crystal; space group; system; experimental value; functional; remark; volume [Å³/atom]
C₅H₈N₄O₄; #9; under an applied pressure of 2 GPa; C5H8N4O4 (Cc) at ambient pressure: volume = 9.37 Å³/atom (100 K, diffraction); rVV10; -; 8.5
TiRh2Al5; Cm; -; -; r2SCAN+D3(BJ); -; 14.6
LaC₂; #12; -; LaC2 (I4/mmm): volume = 16.95 Å³/atom (diffraction); PET-OMat-S (machine-learned potential); -; 15.6
AmAs; #166; -; -; DFT-r2SCAN; not the ground state; 26.6
Hf2Se; P63/mmc; -; -; DFT-HSE06; -; 20.9
In₂AlAsSb₂; #22; +2% strain applied along the [001] axis; -; DFT-r2SCAN; -; 24.9
LuInC₃N₆; #146; -; -; MACE-MPA-0 (machine-learned potential); -; 14.9
Ti4IrNi3; R-3m; -; -; SOGGA; -; 13.4
La₃In₃ZrTe₈; #166; -; -; PET-OMAD-S (machine-learned potential); -; 35.4
AuSbS₂; #62; -; -; HSE06+D3; -; 23.0
Cu₂Cr₃SbSe₈; #166; ferromagnetic alignment; -; DFT-PBEsol; -; 20.3
PdNi₂AuIn₂; #65; -; -; PET-OMat-S (machine-learned potential); -; 18.3
AlB2-type CrB₂; -; +1% (0001) biaxial strain; unstrained CrB2 (P6/mmm): volume = 7.82 Å³/atom (diffraction); DFT-PBEsol; -; 7.4
ordered CuBTe₀.₂₅S₀.₂₅Se₁.₅; #1; -; -; DFT-PBEsol; -; 16.7
Mg₃Al₂SiO₈; #8; +0.5% (010) biaxial strain; -; PET-MAD-S 1.6+D3(BJ) (machine-learned potential); -; 9.9
Mo₃Si₂; #127; -; -; PET-OMat-S (machine-learned potential); -; 14.5
LaRh₂O₆; #162; +1.2% (10-10) biaxial strain; -; DFT-r2SCAN; -; 13.5
LaNiNb₂O₇F; #123; -; -; DFT-PBEsol; -; 14.2
ordered Sn₀.₅Si₀.₅O₂; #149; 88% unlike-species pairs, P312 ordering; -; DFT-PBEsol; -; 19.3
Cu₂SO₄; #13; -; -; rev-vdW-DF2; -; 13.0
As2Se3; C2/m; at 4.5 GPa; As2Se3 (C2/m) at ambient pressure: volume = 23.13 Å³/atom (diffraction); rev-vdW-DF2; -; 21.5
CsAlAsH; #156; -; -; DFT-r2SCAN; -; 24.8
vacancy-ordered double perovskite Cs2TeBr6; Fm-3m; -; volume = 35.71 Å³/atom (diffraction); DFT-r2SCAN; -; 37.6
ordered Zr₀.₅Ti₀.₅PdSi₂; #6; -; -; DFT-PBEsol; -; 15.2